DFT results

InSc2YN4 (R3m), (0001) plane strained biaxially by -0.75% by GGA-PBE => lattice constant a 3.291 Å, lattice constant c 32.12 Å, density 5.781 g/cm³, mean distance to the nearest neighbour 2.303 Å, shortest distance from N to its first shell of neighbours 2.258 Å, longest distance from N to its first shell of neighbours 2.380 Å
AlCu (R-3m) by GGA-PBE => lattice constant a 2.783 Å, lattice constant c 12.36 Å, density 5.443 g/cm³, mean distance to the nearest neighbour 2.612 Å; vs experiment: AlCu (body-centered orthorhombic): density = 5.13 g/cm³
FeGeSi (Cmmm) by GGA-PBEsol => lattice constant a 4.795 Å, lattice constant b 8.041 Å, lattice constant c 8.076 Å, density 6.678 g/cm³, mean distance to the nearest neighbour 2.432 Å, shortest distance from Fe to its first shell of neighbours 2.398 Å
Ni4B6O15 (R3) by PBE+U => lattice constant a 12.03 Å, lattice constant c 6.652 Å
wurtzite InN (P63mc), +0.5% biaxial strain in the (0001) plane by GGA-PBE => lattice constant a 3.591 Å, lattice constant c 5.755 Å, density 6.657 g/cm³, mean distance to the nearest neighbour 2.184 Å, shortest distance from N to its first shell of neighbours 2.184 Å, longest distance from N to its first shell of neighbours 2.190 Å; vs experiment: unstrained InN (wurtzite, P63mc): a = 3.545, c = 5.703 Å (298 K), density = 6.78 g/cm³
PtPdGeSi (Pm), uniaxial [001] strain of -2.4% by r²SCAN => lattice constant a 6.154 Å, lattice constant b 3.640 Å, lattice constant c 11.08 Å, density 10.76 g/cm³, mean distance to the nearest neighbour 2.437 Å, shortest distance from Ge to its first shell of neighbours 2.464 Å
SnGe2Te3 (Cm), (100) plane strained biaxially by -1% by GGA-PBE => lattice constant a 19.06 Å, lattice constant b 4.275 Å, lattice constant c 4.467 Å, density 6.019 g/cm³, mean distance to the nearest neighbour 2.887 Å, shortest distance from Te to its first shell of neighbours 2.840 Å
ordered Sn0.5Si0.5O2 (C2), uniaxial [010] strain of +0.8% by GGA-PBEsol => lattice constant a 5.241 Å, lattice constant b 9.385 Å, lattice constant c 8.874 Å, density 3.208 g/cm³, mean distance to the nearest neighbour 1.700 Å, shortest distance from Sn to its first shell of neighbours 1.917 Å
NbFeSn2O6 (Pmm2), uniaxial [010] strain of +0.8% by rev-vdW-DF2 => lattice constant a 3.822 Å, lattice constant b 7.858 Å, lattice constant c 4.593 Å, density 5.803 g/cm³, mean distance to the nearest neighbour 1.965 Å, shortest distance from Sn to its first shell of neighbours 2.213 Å
ordered Ge0.125Si0.875 (I-42m), (001) plane strained biaxially by -0.5% by GGA-PBE => lattice constant a 5.481 Å, lattice constant c 11.06 Å, density 2.692 g/cm³, mean distance to the nearest neighbour 2.372 Å, shortest distance from Ge to its first shell of neighbours 2.418 Å, longest distance from Ge to its first shell of neighbours 2.418 Å
ZnSnSe2 (I4/mcm) by GGA-PBE => lattice constant a 7.201 Å, lattice constant c 7.088 Å, density 6.182 g/cm³, mean distance to the nearest neighbour 2.913 Å
Y3Ir2Ga2Sb2 (C2/m), +1.5% uniaxial strain along [001] by GGA-PBEsol => lattice constant a 10.62 Å, lattice constant b 4.450 Å, lattice constant c 9.044 Å, density 9.312 g/cm³, mean distance to the nearest neighbour 2.690 Å, shortest distance from Ga to its first shell of neighbours 2.524 Å
InBa2SbSe5 (Cmc21) by GGA-PBEsol => lattice constant a 4.283 Å, lattice constant b 18.90 Å, lattice constant c 13.00 Å, density 5.718 g/cm³, mean distance to the nearest neighbour 2.774 Å, shortest distance from In to its first shell of neighbours 2.556 Å; vs experiment: a = 4.305, b = 18.968, c = 13.034 Å (153 K, diffraction, on the paper's own axes); InBa2SbSe5 (orthorhombic): density = 5.65 g/cm³ (153 K, calculated from X-ray cell)
NbWS4 (P-6m2), (0001) plane strained biaxially by +1% by PBE+D3(BJ) => lattice constant a 3.257 Å, lattice constant c 11.97 Å, density 6.119 g/cm³, mean distance to the nearest neighbour 2.442 Å, shortest distance from Nb to its first shell of neighbours 2.455 Å, longest distance from Nb to its first shell of neighbours 2.455 Å
ScSbTe3 (Cm), pressure: 1 GPa by PBE+D3(BJ) => lattice constant a 13.84 Å, lattice constant b 3.984 Å, lattice constant c 10.06 Å, density 6.601 g/cm³, mean distance to the nearest neighbour 2.924 Å
Mn9Li2O19 (C2/m) by PBE+U => lattice constant a 11.91 Å, lattice constant b 3.822 Å, lattice constant c 15.02 Å, β of the conventional cell 104.9 °
NiCo2Si6 (I4/mmm), uniaxial [110] strain of +2% by GGA-PBE => lattice constant a 3.823 Å, lattice constant c 16.02 Å, density 4.897 g/cm³, mean distance to the nearest neighbour 2.318 Å, shortest distance from Si to its first shell of neighbours 2.306 Å, longest distance from Si to its first shell of neighbours 2.349 Å
ordered Cd0.5Zn0.5O (Pmc21) by GGA-PBE => lattice constant a 3.429 Å, lattice constant b 6.051 Å, lattice constant c 5.561 Å, density 6.038 g/cm³, mean distance to the nearest neighbour 2.051 Å, shortest distance from O to its first shell of neighbours 1.987 Å
Ru2IrAg (Pmm2), +0.5% biaxial strain in the (001) plane by GGA-PBEsol => lattice constant a 2.726 Å, lattice constant b 17.80 Å, lattice constant c 4.747 Å, density 14.48 g/cm³, mean distance to the nearest neighbour 2.639 Å, shortest distance from Ru to its first shell of neighbours 2.585 Å
TiCa2GeN4 (I-4) by GGA-PBEsol => lattice constant a 5.373 Å, lattice constant c 7.593 Å, density 3.890 g/cm³, mean distance to the nearest neighbour 2.011 Å, shortest distance from Ti to its first shell of neighbours 1.916 Å, longest distance from Ti to its first shell of neighbours 1.916 Å
MnPTe3, sheet by LDA => lattice constant a 6.580 Å, mean distance to the nearest neighbour 2.483 Å, height between the outermost atoms 3.078 Å, shortest distance from Mn to its first shell of neighbours 2.564 Å, longest distance from Mn to its first shell of neighbours 2.564 Å
TiCoTlF7 (Cmcm) by PBE+U => lattice constant a 6.378 Å, lattice constant b 10.80 Å, lattice constant c 8.101 Å
ReMoSe4, freestanding sheet, uniaxial strain of -1.6% in the sheet plane, transverse to the shortest primitive vector by GGA-PBE => lattice constant a 3.255 Å, lattice constant b 5.694 Å, mean distance to the nearest neighbour 2.521 Å, height between the outermost atoms 3.591 Å, shortest distance from Mo to its first shell of neighbours 2.546 Å, longest distance from Mo to its first shell of neighbours 2.591 Å
Ni2Co2Zr3Sr3 (Cm) by GGA-PBEsol => lattice constant a 14.28 Å, lattice constant b 3.602 Å, lattice constant c 9.925 Å, density 5.613 g/cm³, mean distance to the nearest neighbour 2.576 Å, β of the conventional cell 116.5 °